Simulation summary

As measured, Cs2P3 (Fmmm) has a volume of 35.29 Å³/atom (diffraction). r²SCAN+rVV10 gives Cs<sub>2</sub>P<sub>3</sub> (space group Fmmm) a volume of 35.0 Å³ per atom. RPBE gives perovskite lutetium chromite (compare: elements) a volume in RPBE of 11.14 Å³ per atom, a formation energy in RPBE of -2.581 eV per atom and a largest moment on an atom in RPBE of 2.32 μB. In experiments on PbO (Pbcm), the formation enthalpy is -218.1 kJ/mol (massicot, 298.15 K). rev-vdW-DF2 gives beta-PbO (space group Pbcm) an energy of formation of -1.18 eV per atom. Experimentally, Ru2B3 (P63/mmc) has a density of 8.32 g/cm³ (hexagonal, theoretical density from lattice). r²SCAN gives Ru<sub>2</sub>B<sub>3</sub> (space group P6<sub>3</sub>/mmc) a density of 8.34 g/cm³, an energy above competing phases of -27 meV/atom, a cohesive energy of 6.59 eV/atom and a states at Fermi level of 0.19 per eV per atom. r²SCAN gives TlCrI<sub>3</sub> (space group C2/c) a largest atomic moment of 3.68 μB, a magnetisation of 0.00 T and a lead of parallel spins over the best other order of -9 meV per magnetic atom. r²SCAN+U gives MnMoCl<sub>4</sub> (space group P422) a volume of 27.6 Å³ per atom. a test of r²SCAN's magnetic order (no splitting calculated) predicts that Ba<sub>2</sub>NiCoO<sub>5</sub> (space group I4<sub>1</sub>md) has a mean altermagnetic splitting in HSE06 of 0.000 eV. r²SCAN+rVV10 predicts that Ca2NiO2Br2 (space group I4/mmm) has a density of 4.38 g/cm³ and a cohesive energy of 4.82 eV/atom. Experiment gives CaMnO3 (Pnma) an ordered moment of 2.7 μB (perovskite, for Mn, 97% of Mn as Mn4+). r²SCAN+rVV10 predicts that CaMnO<sub>3</sub> (calcium manganese oxide) (space group Pnma) has a largest atomic moment of 2.40 μB, a magnetisation of 0.00 T and a lead of parallel spins over the best other order of -45 meV per magnetic atom. GGA-PBE predicts that Rb<sub>4</sub>OBr<sub>2</sub> (space group I4/mmm) has a calculated band gap of 0.60 eV. r²SCAN predicts that CaBe2Ge2-type GdIr<sub>2</sub>Si<sub>2</sub> has a shear modulus of 73 GPa and a Young's modulus of 195 GPa. r²SCAN+rVV10 predicts that KYBe₄N₄ (space group I4/mcm, #140) has a volume of 11.7 Å³ per atom. DD-r²SCANH with spin-orbit coupling predicts that CsIrO<sub>4</sub> (space group C2/c) has a calculated band gap of 3.15 eV. In the lab, MnWO4 (huebnerite, P2/c) shows a density of 7.228 g/cm³ (X-ray density). GGA-PBEsol gives MnWO₄ (space group I4₁md, no. 109) a density of 7.60 g/cm³. r²SCAN+rVV10 predicts that Rb2ThCl6 (space group Fm-3m) has an energy of formation of -2.47 eV per atom. r²SCAN gives BaGaGe (space group P-6m2) a density of 5.59 g/cm³, an energy above competing phases of 9 meV/atom, a cohesive energy of 3.56 eV/atom and a states at Fermi level of 0.42 per eV per atom. r²SCAN+rVV10 gives ordered CsGeI<sub>1.5</sub>Br<sub>1.5</sub> (space group R3m) a net moment of 0.00 μB per atom. r²SCAN+rVV10, by a search for non-collinear orders predicts that Ag<sub>2</sub>ReI<sub>6</sub> (space group R-3) has a net moment with spins free to turn of 0.00 μB per formula unit. r²SCAN+rVV10 gives Cs2NbOF5 (space group I4mm) a density of 4.21 g/cm³, an energy above competing phases of 17 meV/atom and a cohesive energy of 5.02 eV/atom. r²SCAN predicts that Pb<sub>2</sub>MnTiO<sub>6</sub> (space group I4mm) has a bulk modulus of 102 GPa. HSE predicts that KAlTe<sub>2</sub> (space group I-42d) has a calculated least direct gap of 2.94 eV. GGA-PBE predicts that LiFeF<sub>4</sub> (space group C2) has a density of 3.51 g/cm³, an energy above competing phases of 36 meV/atom and a cohesive energy of 4.28 eV/atom. Experiment gives VC (Fm-3m) a shear modulus of 157 GPa (298 K) and a Young's modulus of 430 GPa (polycrystal, ultrasonic). r²SCAN gives rocksalt vanadium(IV) carbide (space group Fm-3m) a shear modulus of 229 GPa and a Young's modulus of 555 GPa. r²SCAN gives BaAgBS<sub>3</sub> (space group P-6) a calculated band gap of 2.53 eV.